{"formula": "ordered Ge0.5Si0.5O2", "sg": "P-421m", "case": "neutral O self-interstitial (O_i), 24-atom cell", "xc": "DFT-PBEsol", "maximum atomic displacement in the host lattice [Å]": 0.688}
{"formula": "Sb2SSeTe", "sg": "R3m", "case": "Sn substituting for Sb (3-fold site), 1 in 14", "xc": "PBE+D3(BJ)", "lattice parameter a [Å]": 4.055, "c-axis lattice parameter [Å]": 28.28, "average distance from the impurity site to the 3 nearest atoms [Å]": 2.723, "per-atom volume change ΔV/V0 [%]": -0.493}
{"formula": "Th3Si2 (101) surface", "sg": "P4/mbm", "case": "5.4 Å film", "xc": "DFT-PBEsol", "vacuum work function [eV]": 3.23}
{"formula": "Pt4SeS7", "case": "neutral Pt vacancy (next to 6 S) in a sheet, 36-atom cell", "xc": "DFT-HSE06", "calculated width of the largest electronic gap close to EF [eV]": 1.485, "calculated E_gap (HOMO-LUMO) [eV]": 0.437}
{"formula": "scandium tantalate (110) surface", "sg": "I41md", "case": "4.8 Å film", "xc": "DFT-PBE", "CBM depth below vacuum [eV]": 3.62}
{"formula": "AlB2-type hafnium diboride", "sg": "P6/mmm", "case": "Sc-on-Hf substitution (Sc_Hf), 1 in 8", "xc": "DFT-PBEsol", "ΔE_sub [eV]": 0.18}
{"formula": "2H beta-gallium selenide", "case": "two-dimensional (2D) nanosheet, 3 layers", "xc": "r²SCAN+D3(BJ)", "ionization potential (IP) [eV]": 5.56, "observed": "GaSe (phase not stated): ionisation energy 5.4 eV"}
{"formula": "NbMoReS6", "sg": "Cm", "case": "two-dimensional (2D) nanosheet, 1 layer", "xc": "r²SCAN+D3(BJ)", "CBM depth below vacuum [eV]": 4.61}
{"formula": "MnFeNi6", "sg": "P4/mmm", "case": "under -2% of biaxial strain in the (001) plane", "xc": "DFT-r2SCAN", "electronic density of states near the Fermi level (within about 0.4 eV) [states/eV per atom]": 0.516, "degree of spin polarisation around EF [%]": -38.70, "largest on-site spin moment [μB]": 3.570}
{"formula": "ordered SnS1.5Se0.5", "sg": "Pm", "case": "two-dimensional (2D) nanosheet, 1 layer", "xc": "PBE+D3(BJ)", "cleaving energy [J m⁻²]": 0.32}
{"formula": "Mn2RuGe", "sg": "Ama2", "xc": "DFT-PBEsol", "remark": "doubtful", "ΔHf [eV atom⁻¹]": -0.15}
{"formula": "RuNiAl3 (100) surface", "sg": "I4mm", "case": "7.6 Å film", "xc": "DFT-r2SCAN", "vacuum work function [eV]": 4.05}
{"formula": "Ru9Hg3BC2", "sg": "P-3m1", "xc": "DFT-PBE", "volume [A^3/atom]": 14.0}
{"formula": "TiHfCN", "sg": "R3m", "case": "(11-20) surface, 7.8 Å film", "xc": "vdW-DF-cx", "vacuum work function [eV]": 3.06}
{"formula": "Ag2InGaTe4", "sg": "I-4", "case": "Ti substituting for Ga, 1 in 5", "xc": "r²SCAN+D3(BJ)", "total spin magnetic moment of the cell [μB]": 1, "largest on-site spin moment [μB]": 0.868}
{"formula": "YScAlN3", "sg": "Pmmm", "xc": "PET-OMat-S (machine-learned potential)", "volume [A^3/atom]": 11.8}
{"formula": "hexagonal CsMgCl3", "sg": "P63/mmc", "case": "(11-20) surface, 11.2 Å film", "xc": "DFT-PBE", "ionization potential (IP) [eV]": 6.76}
{"formula": "PdCo3Ni3AgIn4", "sg": "Pm", "xc": "DFT-PBEsol", "remark": "doubtful: it includes the strain energy of another functional's geometry", "E_mix (ref. PdNi6AgIn4 and PdCo6AgIn4, both Pmm2) [meV/atom]": 12.16}
{"formula": "MnCoPb (11-20) surface", "sg": "P63/mmc", "case": "4.5 Å film", "xc": "DFT-PBE", "vacuum work function [eV]": 4.01}
{"formula": "ordered Mg0.2Zn0.8S0.2Se0.8", "sg": "R3m", "xc": "vdW-DF-C09", "electron effective mass m* [m₀]": 0.13}
{"formula": "NaLiTa2O6", "sg": "R3", "case": "Pb substituting for Na, 1 in 4", "xc": "DFT (LDA)", "calculated width of the largest electronic gap close to EF [eV]": 2.619, "calculated E_gap (HOMO-LUMO) [eV]": 0.000}
{"formula": "CuSnO2", "sg": "P4mm", "case": "two-dimensional (2D) nanosheet, 2 layers", "xc": "rev-vdW-DF2", "remark": "doubtful", "cleaving energy [J m⁻²]": 0.32}
{"formula": "GaAlO3 (11-20) surface", "sg": "R-3", "case": "9.9 Å film", "xc": "revPBE+D3(BJ)", "calculated min. direct gap [eV]": 2.218, "observed": "GaAlO3 (alloy, R-3c): band gap 6.45 eV (film, XPS energy-loss onset)"}
{"formula": "polar orthorhombic zirconia (100) surface", "case": "13.3 Å film", "xc": "DFT-HSE06", "calculated energy band gap [eV]": 5.13, "observed": "bulk ZrO2 (phase not stated): band gap 5.8 eV (indirect)"}
{"formula": "WMo2Si6", "sg": "C222", "case": "Ga substituting for Si (next to 4 Mo, 5 Si and 1 W), 1 in 24", "xc": "PET-OMAD-S (machine-learned potential)", "ΔE_sub [eV]": 0.26}
{"formula": "rutile titanium dioxide (001) surface", "sg": "P42/mnm", "case": "4.4 Å film", "xc": "DFT-PBEsol", "ionization potential (IP) [eV]": 5.40, "observed": "ionisation energy 7.36 eV (single crystal, (001) face, photoelectron spectroscopy)"}
{"formula": "TiVSi4 (010) surface", "sg": "Amm2", "case": "3.5 Å film", "xc": "DFT-PBEsol", "remark": "doubtful: it includes the strain energy of another functional's geometry", "surface energy per unit area [J m⁻²]": 2.27}
{"formula": "YSc4N5", "sg": "R-3m", "case": "O-on-N substitution (O_N) (site 2 of 3), 1 in 15", "xc": "DFT-PBE", "remark": "doubtful: it includes the strain energy of another functional's geometry", "ΔE_sub [eV]": -3.00}
{"formula": "TiReSi", "sg": "P-62m", "xc": "DFT-r2SCAN", "remark": "doubtful: it includes the strain energy of another functional's geometry", "ΔHf [eV atom⁻¹]": -0.79}
{"formula": "rock-salt strontium sulfide (001) surface", "case": "11.8 Å film", "xc": "PET-OMAD-S (machine-learned potential)", "surface energy per unit area [J m⁻²]": 0.42}
{"formula": "ScTaAl2", "sg": "Pmn21", "case": "(100) surface, 5.7 Å film", "xc": "DFT-PBE", "vacuum work function [eV]": 3.39}
{"formula": "wurtzite zinc telluride (11-20) surface", "sg": "P63mc", "case": "8.7 Å film", "xc": "MACE-MPA-0+D3(BJ) (machine-learned potential)", "surface energy per unit area [J m⁻²]": 0.36, "observed": "ZnTe (F-43m): surface energy 0.56 J/m² ((110) face, fracture energy, fracture experiments)"}